- B2 CsCl: SevenNet-0 (machine-learned potential) G_VRH 5.69 GPa, VRH Young's modulus 14.96 GPa, c11 27.87 GPa, c12 6.28 GPa, c44 3.59 GPa, VRH Poisson's ratio 0.315; vs experimental value: shear modulus 10.1 GPa, Young's modulus 25 GPa (cubic, polycrystal, 293 K), C11 36.83 GPa (single crystal, 286 K), C12 9.2 GPa (CsCl structure, single crystal, 298 K, adiabatic, ultrasonic), C44 8.07 GPa, Poisson's ratio 0.27 (cubic, 293 K, polycrystal average from single-crystal data)
- CrW (Cmmm, orthorhombic): PET-OMat-S (machine-learned potential) G_VRH 123.8 GPa, VRH Young's modulus 319.0 GPa, VRH Poisson's ratio 0.289, longitudinal acoustic velocity (polycrystalline average) 5.478 km s⁻¹, transverse acoustic velocity v_T in polycrystalline form 2.985 km s⁻¹, Debye temperature Θ_D from the average sound velocity 410.3 K
- Ca6PSbCl6 (P4/mmm): PET-OMAD-S (machine-learned potential) G_VRH 25.19 GPa, VRH Young's modulus 62.07 GPa, c11 92.38 GPa, c12 11.65 GPa, c13 11.78 GPa, c33 92.15 GPa
- YNbFe4 (F-43m): PET-OMat-S (machine-learned potential) G_VRH 48.98 GPa, VRH Young's modulus 128.9 GPa, c11 173.6 GPa, c12 88.32 GPa, c44 53.73 GPa, VRH Poisson's ratio 0.316
- Sc2YN3 (I4/mmm, tetragonal): PET-MAD-S 1.6 (machine-learned potential) G_VRH 142.8 GPa, VRH Young's modulus 333.2 GPa, c11 355.7 GPa, c12 73.02 GPa, c13 71.79 GPa, c33 356.6 GPa
- Zr2SeTe3 (P3m1, trigonal): PBE+D3(BJ) G_VRH 13.95 GPa, VRH Young's modulus 36.91 GPa, c11 81.21 GPa, c12 31.89 GPa, c13 16.86 GPa, c33 42.17 GPa
- Ti3Nb2WN6 (Cmmm, orthorhombic): PET-OMat-S (machine-learned potential) G_VRH 99.51 GPa, VRH Young's modulus 266.4 GPa
- hexagonal WO3 (P6/mmm, hexagonal): DFT-PBEsol G_VRH 116.3 GPa, VRH Young's modulus 288.6 GPa, energy relative to the P4/ncc phase 18.52 meV/atom, VRH Poisson's ratio 0.241, longitudinal acoustic velocity (polycrystalline average) 7.306 km s⁻¹
- ZrGeO4 (Cmmm): DFT-PBEsol G_VRH 107.0 GPa, VRH Young's modulus 275.9 GPa, VRH Poisson's ratio 0.289, longitudinal acoustic velocity (polycrystalline average) 7.979 km s⁻¹, transverse acoustic velocity v_T in polycrystalline form 4.348 km s⁻¹
- Ta5AlSiC3 (R3m): SevenNet-l3i5 (machine-learned potential) G_VRH 81.74 GPa, VRH Young's modulus 215.4 GPa, c11 285.9 GPa, c12 131.4 GPa, c13 162.1 GPa, c33 295.8 GPa
- AlSc2N3 (I4/mmm): DFT-r2SCAN G_VRH 169.8 GPa, VRH Young's modulus 404.6 GPa, c11 452.6 GPa, c12 57.83 GPa, c13 133.7 GPa
- HfAg3 (P63/mmc): PET-OMat-S (machine-learned potential) G_VRH 29.50 GPa, VRH Young's modulus 80.89 GPa, c11 137.9 GPa, c12 87.71 GPa, c13 80.77 GPa, c33 167.7 GPa
- wurtzite GaN (P63mc): optB88-vdW G_VRH 101.4 GPa, VRH Young's modulus 253.8 GPa, c11 316.2 GPa, c12 112.8 GPa, c13 79.55 GPa; vs experimental value: shear modulus 118 GPa, Young's modulus 290 GPa, C11 390 GPa (single crystal, 300 K), C12 145 GPa (wurtzite), C13 106 GPa (single crystal, 300 K)
- zinc-blende ZnS (F-43m, cubic): SevenNet-l3i5 (machine-learned potential) G_VRH 29.79 GPa, VRH Young's modulus 78.26 GPa, c11 93.61 GPa, c12 57.97 GPa, c44 42.05 GPa; vs experimental value: shear modulus 31.5 GPa (sphalerite, 298 K, isotropic average), Young's modulus 74.5 GPa (Cleartran grade), C11 104 GPa (cubic, single crystal), C12 65.4 GPa (cubic, single crystal, 93 K), C44 46.2 GPa (cubic ZnS structure)
- TiSiO4 (P2): rigid-ion Morse (force field) G_VRH 23.54 GPa, VRH Young's modulus 49.60 GPa, VRH Poisson's ratio 0.054, longitudinal acoustic velocity (polycrystalline average) 4.474 km s⁻¹, transverse acoustic velocity v_T in polycrystalline form 3.073 km s⁻¹, Debye temperature Θ_D from the average sound velocity 399.2 K
- GeSi4C (Imm2, orthorhombic): PET-OMat-S (machine-learned potential) G_VRH 64.37 GPa, VRH Young's modulus 159.3 GPa
- Hg2SSe (P3m1, trigonal): DFT-PBEsol (remark: doubtful) G_VRH 14.04 GPa, VRH Young's modulus 38.81 GPa, c11 74.03 GPa, c12 48.91 GPa, c13 39.60 GPa, c33 87.93 GPa
- Y6ScGaN8 (C2/m): PET-OMat-S+D3(BJ) (machine-learned potential) G_VRH 103.2 GPa, VRH Young's modulus 256.3 GPa, VRH Poisson's ratio 0.242, longitudinal acoustic velocity (polycrystalline average) 7.184 km s⁻¹, transverse acoustic velocity v_T in polycrystalline form 4.189 km s⁻¹, Debye temperature Θ_D from the average sound velocity 582.1 K
- ScNO4 (I41/amd, tetragonal): DFT (LDA) G_VRH 74.16 GPa, VRH Young's modulus 192.2 GPa, c11 245.3 GPa, c12 36.53 GPa, c13 119.5 GPa
- epsilon-InSe (P-6m2): PET-OMat-S+D3(BJ) (machine-learned potential) G_VRH 14.90 GPa, VRH Young's modulus 38.19 GPa, c11 62.87 GPa, c12 23.52 GPa, c13 14.41 GPa, c33 40.76 GPa
- ZnHgSTe (R3m, rhombohedral): PET-OMAD-S (machine-learned potential) G_VRH 18.72 GPa, VRH Young's modulus 50.22 GPa, c11 84.73 GPa, c12 38.42 GPa, c13 34.05 GPa, c33 92.10 GPa
- SnPbS4 (I-4, tetragonal): PET-OMAD-S (machine-learned potential) G_VRH 8.40 GPa, VRH Young's modulus 20.91 GPa, c11 20.87 GPa, c12 3.68 GPa, c13 16.60 GPa, c33 33.00 GPa
- Al (Fm-3m, cubic): EAM (force field) G_VRH 29.43 GPa, VRH Young's modulus 78.43 GPa, energy relative to the P63/mmc phase -16.14 meV/atom, VRH Poisson's ratio 0.333, longitudinal acoustic velocity (polycrystalline average) 6.593 km s⁻¹, transverse acoustic velocity v_T in polycrystalline form 3.303 km s⁻¹; vs experimental value: shear modulus 27.2 GPa (A1 (fcc), polycrystal), Young's modulus 70.3 GPa (isotropic), Poisson's ratio 0.355 (polycrystal, rolled), longitudinal speed of sound 6.42 km/s (polycrystal, 295 K), transverse speed of sound 3.1 km/s (273 K)
- β-ZrSi (Cmcm): SevenNet-l3i5 (machine-learned potential) G_VRH 62.31 GPa, VRH Young's modulus 158.8 GPa, energy relative to the Pnma phase -2.23 meV/atom, VRH Poisson's ratio 0.274, longitudinal acoustic velocity (polycrystalline average) 6.007 km s⁻¹, transverse acoustic velocity v_T in polycrystalline form 3.350 km s⁻¹